Within HSE06, ScGeO2N (C2/m) is found to have a computed least direct gap of 4.79 eV, a density of 4.51 g/cm³ and an energy above competing phases of 148 meV/atom.
ZrMg$_{2}$Sm (Fm$\bar{3}$m) was studied in r2SCAN, where its volume equals 25.3 Å³/atom.
ReMn2Ni3 (P4/mmm) was studied in PBE, where its computed band gap equals 0.00 eV.
Within GW (G₀W₀@r2SCAN), ThSnF8 (Pmm2) (start: r²SCAN) is found to have a computed band gap of 7.50 eV.
Within evGW0, AlTlO$_{2}$ (R32) is found to have a computed band gap of 4.07 eV.
A (112)-oriented surface of VHfGe (I4/mmm) was studied in r2SCAN+rVV10, where its surface energy equals 2.33 J/m2.
A (0001)-oriented surface of CuPtPd (P$\bar{3}$m1) was studied in r2SCAN, where its adsorption energy of O by r2SCAN equals 1.46 eV, its adsorption energy of OH by r2SCAN equals 0.85 eV and its adsorption energy of O less that of OH by r2SCAN equals 0.61 eV.
Within HSE06, with the vacuum from r2SCAN+rVV10, a (001)-oriented surface of CdK$_{2}$I$_{2}$F$_{2}$ (I4/mmm) is found to have an ionisation energy by HSE06 of 6.99 eV and an electron affinity by HSE06 of 3.30 eV.
Within r2SCAN, Cu$_{2}$MgY$_{2}$ (P4/mbm) is found to have a computed band gap of 0.00 eV.
Within r2SCAN+D4, a (10$\bar{1}$3)-oriented surface of CdI2-type germanium(II) iodide is found to have a surface energy of 0.17 J/m2.
60-nm-thick germanium film containing 1×10²⁰ arsenic atoms/cm³ on a wafer with 1×10¹⁷ gallium atoms/cm³ after heat treatment at 700 °C for 0.004 seconds was studied in r2SCAN solubilities by mass action, with pair-diffusion equations, where its active dopant at the surface equals 1.85 10¹⁹ cm⁻³.
Within r2SCAN+rVV10, AuLaSb (P6$_{3}$/mmc) is found to have a magnetic moment of 0.00 μB/atom.
Within r2SCAN+rVV10, a (110)-oriented surface of AuIrLa$_{2}$ (Fm$\bar{3}$m) is found to have a surface energy of 0.93 J/m2.
A (101)-oriented surface of tetragonal yttrium oxide fluoride (P4/nmm) was studied in r2SCAN, where its surface energy equals 0.82 J/m2.
Within HSE (33% exact exchange) defect energies in mass action, GaAs, doped with 10^18.1 cm⁻³ Zn, grown at 675 °C with anion share 0.5 is found to have a log10 of the holes per cm³ of 18.03 and a supersaturation of -0.609 eV.
Within PBE surface energies in the Wulff construction, YMg (B$_{2}$) under conditions of magnesium richness 1 is found to have a share of {100} facets of 17.7 % and a share of the leading facets of 61.2 %.
Within r2SCAN, rutile tin(IV) oxide (P4$_{2}$/mnm) is found to have a formation energy of -1.87 eV/atom. In experiments on SnO2 (P42/mnm), the formation enthalpy is -138.8 kcal/mol (rutile).
Ca3BN3 (P63/m) was studied in r2SCAN, where its formation energy equals -1.19 eV/atom.
a crystal of Cu$_{2}$O with lithium doping of 10^17.6 per cm³, thermally annealed at 300 °C following 300 °C growth at anion share 1 under hydrogen at 10^0 bar was studied in r2SCAN (remark: hydrogen from H2 or its compound with the anion, whichever gives it the lower chemical potential; an upper limit), where its log10 of the compensating charge per cm³ equals 12.
Within RPBE, potassium dihydrogen orthovanadate (KVO$_{2}$(OH)$_{2}$) (Fdd2) (compare: mixture) is found to have a volume in RPBE of 15.74 Å³ per atom and a formation energy in RPBE of -1.766 eV per atom.
Cs$_{3}$C$_{8}$ (P$\bar{6}$m2) was studied in r2SCAN+rVV10, where its volume equals 30.0 Å³/atom.
Sr$_{3}$O$_{5}$H$_{4}$ (R$\bar{3}$m) was studied in vdW-DF-cx, where its formation energy equals -2.04 eV/atom.
Within r2SCAN, LiAlO2 (R-3m) is found to have a volume of 8.1 Å³/atom. In experiments on LiAlO2 (P41212), the volume is 10.52 Å³/atom (diffraction).
A (100)-oriented surface of rock-salt lanthanum monoarsenide was studied in PBE, where its work function equals 3.70 eV.